{"formula": "triclinic ordered In₀.₁Al₀.₉Sb", "sg": "P1, No. 1", "case": "neutral aluminum vacancy (V_Al) (site 9 of 9), 40-atom cell, chemical potentials of the pure elements", "xc": "PET-OMAD-S (machine-learned potential)", "defect formation enthalpy ΔHf [eV]": 2.23}
{"formula": "Pd4Ag", "sg": "Immm", "xc": "MACE-MPA-0 (machine-learned potential)", "E_form [eV/atom]": -0.01}
{"formula": "triclinic CsLiCdO₂(010) surface", "sg": "P1̄, No. 2", "case": "thickness t = 5.6 Å", "xc": "BLYP+D3(BJ)", "theoretical min. direct gap [eV]": 1.628}
{"formula": "Hf2Zr5C7", "sg": "R-3m", "case": "neutral Hf vacancy, 42-atom cell, from the pure elements", "xc": "DFT (LDA)", "remark": "doubtful: it includes the strain energy of another functional's geometry", "defect formation enthalpy ΔHf [eV]": 10.13}
{"formula": "rhombohedral TiTaC", "sg": "R3m, No. 160", "case": "neutral titanium-on-tantalum antisite (Ti_Ta) (site 1 of 2), 24-atom supercell", "xc": "hybrid DFT (HSE06)", "N(E) within ~0.4 eV of EF [states/eV per atom]": 0.435}
{"formula": "rhombohedral Mg₂YPd₄Al", "sg": "R3̄m, No. 166", "xc": "HISS", "theoretical VBM–CBM gap [eV]": 0.00}
{"formula": "triclinic ReSi₁₁N₁₆", "sg": "P1, No. 1", "xc": "hybrid DFT (HSE06)", "theoretical width of the largest electronic gap close to EF [eV]": 1.763, "theoretical gap between the highest occupied and lowest unoccupied levels [eV]": 1.763}
{"formula": "tetragonal Zr₂MoAu", "sg": "P4/mmm, No. 123", "xc": "HSE03+SOC", "N(E) within ~0.2 eV of EF [states/eV per atom]": 0.650, "Fermi-surface average of vF [10⁵ m/s]": 4.380}
{"formula": "monoclinic YFeF₆(100) surface", "sg": "C2/m, No. 12", "case": "thickness t = 13.1 Å", "xc": "DFT (PBEsol)", "CBM depth below vacuum [eV]": 7.93}
{"formula": "monoclinic Ti₆VRh₅", "sg": "C2/m, No. 12", "case": "copper substituting for rhodium (Cu_Rh) (next to 4 Rh, 8 Ti and 2 V), site fraction 1/15", "xc": "hybrid DFT (HSE06)", "N(E) within ~0.4 eV of EF [states/eV per atom]": 0.491}
{"formula": "BaNiAuP", "sg": "P4/nmm", "case": "(100) surface, 3.9 Å film", "xc": "DFT (PBEsol)", "theoretical min. direct gap [eV]": 0.463}
{"formula": "4M-YSeF", "case": "antimony substituting for selenium (Sb_Se) (site 4 of 4), site fraction 1/16", "xc": "PBE0", "total magnetization of the cell [Bohr magnetons]": 1, "highest spin moment of any atom [Bohr magnetons]": 0.439}
{"formula": "tetragonal TaFeGa₅", "sg": "P4/mmm, No. 123", "xc": "PBEsol+DMFT", "largest screened d-shell local moment in the paramagnetic phase [Bohr magnetons]": 0.234, "max. instantaneous d moment [Bohr magnetons]": 1.675, "effective mass enhancement": 1.164}
{"formula": "tetragonal ordered Ga₀.₈Al₀.₂P₀.₈As₀.₂", "sg": "I4̄m2, No. 119", "xc": "DFT (PBEsol)", "V/N [Å³/atom]": 20.7}
{"formula": "triclinic KBr₃(110) surface", "sg": "P1̄, No. 2", "case": "thickness t = 10.9 Å", "xc": "mTASK", "E_vac − E_VBM [eV]": 6.96}
{"formula": "monoclinic In₅GeSeS₃", "sg": "Cm, No. 8", "xc": "AM05", "N(E) within ~0.4 eV of EF [states/eV per atom]": 0.258}
{"formula": "Zr2ZnSi", "sg": "C2", "case": "Mo substituting for Zr (next to 3 Si and 4 Zn), 1 in 14", "xc": "PET-OMat-S (machine-learned potential)", "substitution energy [eV]": 1.33}
{"formula": "WPt2Ni2", "sg": "C2/m", "case": "(100) surface, 9.0 Å film", "xc": "DFT (r2SCAN)", "theoretical VBM–CBM gap [eV]": 0.00}
{"formula": "orthorhombic Hf₂Ag₅Au₃", "sg": "Amm2, No. 38", "xc": "DFT (r2SCAN)", "avg. distance from Ag to its 10 NNs [Å]": 2.896}
{"formula": "L21 MnCo₂Al", "xc": "DFT (r2SCAN)", "magnetic moment per atom [μB per atom]": 1.03, "experiment": "saturation moment per atom 1.01 μB (bulk)"}
{"formula": "monoclinic Zr₄Ta₂Si₃C₂", "sg": "C2, No. 5", "xc": "DFT (r2SCAN)", "density [g/cm³]": 7.390, "mean nearest-neighbour (NN) spacing [Å]": 2.381, "lattice parameter a [Å]": 6.349, "b lattice parameter [Å]": 10.44, "lattice constant c [Å]": 6.008, "conventional unit cell angle β [degrees]": 109.5}
{"formula": "hexagonal ScCu₃Ga₂(101̄0) surface", "sg": "P6₃/mmc, No. 194", "case": "thickness t = 10.7 Å", "xc": "HISS", "theoretical VBM–CBM gap [eV]": 0.00}
{"formula": "eulytine (Bi₄Si₃O₁₂)", "case": "tungsten substituting for bismuth (W_Bi), site fraction 1/8", "xc": "hybrid DFT (HSE06)", "remark": "doubtful", "theoretical width of the largest electronic gap close to EF [eV]": 2.843, "experiment": "undoped Bi4Si3O12 (I-43d): optical gap 4.35 eV (single crystal, transmission cut-off wavelength)"}
{"formula": "trigonal Fe₂Co(101̄0) surface", "sg": "P3̄m1, No. 164", "case": "thickness t = 6.9 Å", "xc": "EAM (force field)", "surface energy per unit area [J/m^2]": 1.92}